N12 predicts that BaGa2PbO6 in R-3 has a mean atomic volume of 15 Å3/atom.
r2SCAN meta-GGA predicts that Y4Al3N7 in R3m has a mean atomic volume of 12 Å3/atom.
HSE06 hybrid DFT predicts that ordered AlP0.25As0.25Sb0.5 in Cm (+1.5% [001] uniaxial strain) has a mean atomic volume of 25 Å3/atom.
r2SCAN meta-GGA predicts that Fe2Mn in Cmcm has a mean atomic volume of 10 Å3/atom.
When C3H6N8 (P-1) at ambient pressure is measured, the volume is 8.57 Å³/atom (150 K, diffraction). r²SCAN+D3(BJ) predicts that C3H6N8 in P-1 (at p = 4 GPa) has a mean atomic volume of 7 Å3/atom.
r2SCAN meta-GGA gives ordered Mg0.2Hg0.4Zn0.4Te in C2221 a mean atomic volume of 32 Å3/atom.
PET-OMat-S (machine-learned potential) gives Mg2NbO3 in P-3m1 a mean atomic volume of 10 Å3/atom.
PET-OMat-S (machine-learned potential) gives FeCoNi2 in I4/mmm (+1.2% biaxial strain in the (001) plane) a mean atomic volume of 11 Å3/atom.
DFT (PBEsol) gives Rh2Al3 in P-3m1 a mean atomic volume of 15 Å3/atom.
DFT (PBEsol) gives Sc3Ti2N4 in R-3m a mean atomic volume of 12 Å3/atom.
r²SCAN+rVV10 predicts that Ba2SnI6 in R-3m has a mean atomic volume of 48 Å3/atom.
In experiments on unstrained Ba3SnO (Pm-3m), the volume is 32.34 Å³/atom (diffraction). r²SCAN+SOC predicts that antiperovskite Ba3SnO in Pm-3m (biaxial ε_∥ = -3%, (001) plane) has a mean atomic volume of 31 Å3/atom.